Calculated properties

Within DFT (PBEsol), WC-type niobium nitride (#187) is found to have an atomic volume of 10.6 Å³/atom. Experimentally, it has a volume of 10.44 Å³/atom (diffraction).

Within MS2, a (100)-oriented FeTeSe surface (#31) (7.5 Å slab) (remark: doubtful: it includes the strain energy of another functional's geometry) is found to have a γ_surf of 1.18 J/m2.

Neutral W on the Mo site (WMo) in ordered W₀.₅Mo₀.₅S₁.₅Se₀.₅ (#156) (24-atom supercell) was studied in PBE0, where its calculated largest gap near EF equals 2.192 eV and its calculated energy gap between occupied and unoccupied states equals 2.192 eV.

GeBiTe₂ (#10) was studied in DFT (PBEsol), where its bulk elastic modulus equals 53 GPa.

A neutral missing Ni atom (VNi) (site 2 of 2) in MgNiO₂ (#12) (supercell size: 24 atoms, reference: pure elements) was studied in DFT (PBE) (remark: doubtful), where its energy of formation equals 0.82 eV.

Within r2SCAN meta-GGA, a substitutional Sb impurity at the Sn site (SbSn) in ordered Sn₀.₂₅Si₀.₂₅Ge₀.₅ (#156) (+2% (0001) epitaxial strain, dopant fraction 1/9) (remark: doubtful) is found to have a density of states within about 0.4 eV of the Fermi energy of 0.121 states/eV per atom.

Within PBE+D3(BJ), neutral S on the Se site (SSe) (site 2 of 2) in Pt₃S₂Se₄ (#164) (36-atom supercell) is found to have an avg. 1NN radial relaxation around the defect (+ outward, − inward) of -0.032 Å and a maximum change in position of a host atom of 0.075 Å.

Within AM05, a neutral missing vanadium atom (Va_V) in vanadium dioxide(R) (24-atom supercell) is found to have a density of states within about 0.4 eV of the Fermi energy of 0.393 states/eV per atom, a spin polarisation in the vicinity of the Fermi level of 5.02 % and a max. atomic spin moment ms of 0.169 Bohr magnetons.

Within SevenNet-0 (machine-learned potential), the (100) surface of TiVO4 (P-421m) (4.6 Å film) is found to have a γ_surf of 0.55 J/m2.

a (010)-oriented gallium(III) telluride surface (#9) (19.3 Å slab) was studied in PET-MAD-S 1.6 (machine-learned potential), where its γ_surf equals 0.30 J/m2.

WSiC2 (R3m) was studied in DFT (PBE), where its density of states within about 0.4 eV of the Fermi energy equals 0.415 states/eV per atom.

Sr2Ca2Al6O13 (Fmm2) was studied in SevenNet-l3i5 (machine-learned potential), where its bulk elastic modulus equals 86 GPa.